Task: estimate the DFT (LDA) result for MnVAlB2 in C2/m.
Answer: DOS near E_F (about ±0.4 eV) 0.504 states/eV per atom

Task: estimate the PBE0@PBE result for a sheet of InGaS2 in R3m (1 layer) (remark: doubtful).
Answer: conduction band minimum below the vacuum level 3.8 eV

Task: estimate the PBE+D3(BJ) result for a sheet of alpha-TiNI in Pmmn (3 layers).
Answer: cleavage energy E_cl 0.3 J/m²

Q: What does PBE+D3(BJ) give for a two-dimensional crystal of NaLiNb2Br12 in Pc (1-layer)?
A: The hole eff. mass (directional harmonic avg.) is 1.444 m_0.

Task: estimate the rSCAN result for a Br_S center in Cs2CrS2 in Ibam (25% Br-doped).
Answer: total spin magnetic moment of the cell 9 μ_B and max. atomic spin moment m_s 3.971 μ_B

Task: estimate the DFT-PBE result for a Sn_Ga center in beta-InGaO3 (substitution level 1/6).
Answer: substitution energy E_sub 1.8 eV

Q: What does PW91 give for a (0001) slab of alpha-quartz SiO2 (9.1-Å-thick slab)?
A: The conduction band minimum below the vacuum level is 4.3 eV.
Measurements on SiO2 (phase not stated) find an electron affinity of 0.9 eV.

Task: estimate the DFT-PBEsol result for a Zn_Al center in InAlS3 in R32 (substitution level 1/6).
Answer: lattice parameter along the a axis 6.307 angstrom, lattice parameter c 17.00 angstrom, mean dopant-site bond length (CN = 6) 2.534 angstrom and lattice volume change on a per-atom basis 0.467 %

Q: What does DFT-PBE give for a two-dimensional crystal of GeBiSbTeSe3 (remark: doubtful: the cell and its end members may not have kept one structure)?
A: The E_mix (reference: GeBiSbTe4 and GeBiSbSe4 sheets of the same type) is 8.025 meV/atom.

Task: estimate the DFT-PBE result for a (1 1 0) slab of chalcopyrite CuGaS2 in I-42d (5.7-Å-thick slab).
Answer: E_vac − E_VBM 5.5 eV

Task: estimate the SevenNet-l3i5 (machine-learned potential) result for hexagonal FeTe.
Answer: volume 18 Å^3/atom
In experiments on it, the volume is 17.67 Å³/atom (diffraction).

Q: What does DFT-r2SCAN give for PbSnP2 in P3m1?
A: The calculated band-gap energy is 0.9 eV.

Task: estimate the DFT-PBEsol result for a neutral P vacancy (next to 3 Al and 1 In) in In2GaAlP4 in P3m1 (32-atom cell) (remark: doubtful: the moment doesn't fit the electron count, so bands are partly filled on this k-mesh).
Answer: total spin magnetic moment of the cell 0.779 μ_B and max. atomic spin moment m_s 0.040 μ_B

Task: estimate the DFT-PBE result for a neutral Cd-on-Mg antisite in MgCdZnO3 in P-3m1 (48-atom cell).
Answer: mean outward displacement of first-shell atoms from the defect site 0.116 angstrom and maximum change in position of a host atom 0.120 angstrom

Q: What does vdW-DF2 give for a Sb_Zn center in Mg2CdZnO4 in P4mm (substitution level 1/4)?
A: The calculated widest band gap in the vicinity of the Fermi level is 0.895 eV and the calculated energy gap between occupied and unoccupied states is 0.000 eV.

Q: What does DFT-PBEsol give for Bi2Sb2S3Te3 in Cm?
A: The shortest interatomic contact is 2.598 angstrom.

Task: estimate the DFT-r2SCAN result for Cl substituting for O in MnO in R-3m (1 in 14) (remark: doubtful).
Answer: substitution energy E_sub 4.5 eV

Q: What does DFT-PBE give for a (1 0 0) slab of NiCu2 in C2/m (11.4-Å-thick slab)?
A: The DOS near E_F (about ±0.2 eV) is 0.942 states/eV per atom.

Q: What does PBE+D3(BJ) give for a two-dimensional crystal of tetradymite-type Sb2SeTe2 in R-3m (2-layer-thick film)?
A: The mean distance to the closest neighbouring atom is 2.983 angstrom, the distance between the outermost atomic planes is 16.89 angstrom and the average spacing between adjacent layers is 9.835 angstrom.

Task: estimate the PBE+D3(BJ) result for As4S3Se3 in Cm.
Answer: wavenumber of the lowest-lying optical phonon at the Brillouin zone centre (negative if imaginary) 56.12 1/cm

Q: What does SevenNet-l3i5 (machine-learned potential) give for CdZn4S4Te in R3m?
A: The shear modulus (VRH average) is 14.08 GPa, the aggregate Young's modulus Y (VRH) is 39.06 GPa, the C11 is 78.71 GPa, the C12 is 42.70 GPa, the C13 is 41.76 GPa and the C33 is 113.8 GPa.

Task: estimate the DFT-PBEsol result for a neutral Va_Ti center (6-fold site) in Ti4BNS2 in P-3m1 (32-atom supercell).
Answer: DOS near E_F (about ±0.4 eV) 0.421 states/eV per atom

Task: estimate the DFT-HSE06 result for Na2CrO4 in Cmcm (remark: doubtful).
Answer: calculated widest band gap in the vicinity of the Fermi level 4.278 eV and calculated energy gap between occupied and unoccupied states 4.278 eV

Task: estimate the DFT-PBEsol result for a (0 1 0) slab of CrTiHfN3 in Imm2 (6.5-Å-thick slab).
Answer: net spin moment 0.4 μB/atom

Q: What does GW (G₀W₀@PBE) give for B4P3N in P-43m?
A: The calculated band-gap energy is 1.4 eV.

Q: What does DFT-r2SCAN give for Ti3MoN2 in Imm2?
A: The volume is 12 Å^3/atom.

Task: estimate the HSEsol result for AlSb in P3m1.
Answer: calculated widest band gap in the vicinity of the Fermi level 1.692 eV and calculated energy gap between occupied and unoccupied states 1.692 eV
In experiments on AlSb (zincblende, F-43m), the band gap is 1.58 eV (300 K).

Task: estimate the PBE+U result for a Ni_Li center (site 2 of 2) in Li3FeF6 in P-31m (substitution level 1/9) (remark: doubtful: the cell isn't fully relaxed).
Answer: total spin magnetic moment of the cell 16 μ_B and max. atomic spin moment m_s 4.273 μ_B

Task: estimate the DFT-PBEsol result for a neutral Si_Ge center (site 7 of 7) in SiGe7 in P3m1 (32-atom supercell).
Answer: mean outward displacement of first-shell atoms from the defect site -0.036 angstrom and maximum change in position of a host atom 0.043 angstrom

Task: estimate the MACE-MPA-0 (machine-learned potential) result for ScZnInO4 in R3m.
Answer: volume 13 Å^3/atom

Q: What does DFT-PBEsol give for a neutral Lu_Fe center in LuFe2 in Fd-3m (24-atom supercell)?
A: The mean outward displacement of first-shell atoms from the defect site is 0.113 angstrom and the maximum change in position of a host atom is 0.113 angstrom.

Task: estimate the DFT-PBEsol result for LiInTa2N4 in F222.
Answer: volume 11 Å^3/atom